Calculated properties

r²SCAN+D3(BJ)-ATM run on C13H9BrN2O2Se (space group P21/c) finished: cell volume per atom = 11.0 Å³/atom
PET-OMat-S (machine-learned potential) run on AuSn2Bi (space group P4/mmm, no. 123) finished: lowest zone-center optical phonon frequency (negative if imaginary) = 20.50 1/cm
LDA run on Sn4S6TeSe (space group Pm), on the lattice of W4S6TeSe finished: near-Fermi-level density of states (DOS, window half-width ≈ 0.4 eV) = 0.366 states/eV per atom
LDA+U run on CuFeO2 (space group C2/m, no. 12), +2.4% biaxial strain parallel to (001) finished: net magnetization = 0.00 μB/atom [observed: unstrained CuFeO2 (delafossite, rhombohedral, R-3m): saturation moment per atom = 1.25 μB (powder, in a saturating field, 8 K, pulsed-field magnetization)]
r²SCAN run on W3Au (space group Pm-3n), +0.8% uniaxial strain along [111] (remark: doubtful) finished: near-Fermi-level density of states (DOS, window half-width ≈ 0.2 eV) = 0.595 states/eV per atom
r²SCAN+rVV10 run on PtMo2Te3Se3 (space group R3, no. 146) finished: near-Fermi-level density of states (DOS, window half-width ≈ 0.2 eV) = 0.697 states/eV per atom
r²SCAN+rVV10 run on SrPdPO6 (space group P312, no. 149) (remark: doubtful: the average over energy may be far from the value at the Fermi level itself, and can even change the other way) finished: near-Fermi-level density of states (DOS, window half-width ≈ 0.2 eV) = 0.578 states/eV per atom
OFR2 run on cubic FeF3 (space group Pm-3m, no. 221), ↑↓↑↓ spin order finished: maximum site-projected spin moment = 4.166 Bohr magnetons, ΔE vs. the FM-start solution = -118.4 meV per Fe atom [observed: FeF3 (pyrochlore, Fd-3m): ordered moment = 3.32 μB (for Fe, neutron diffraction)]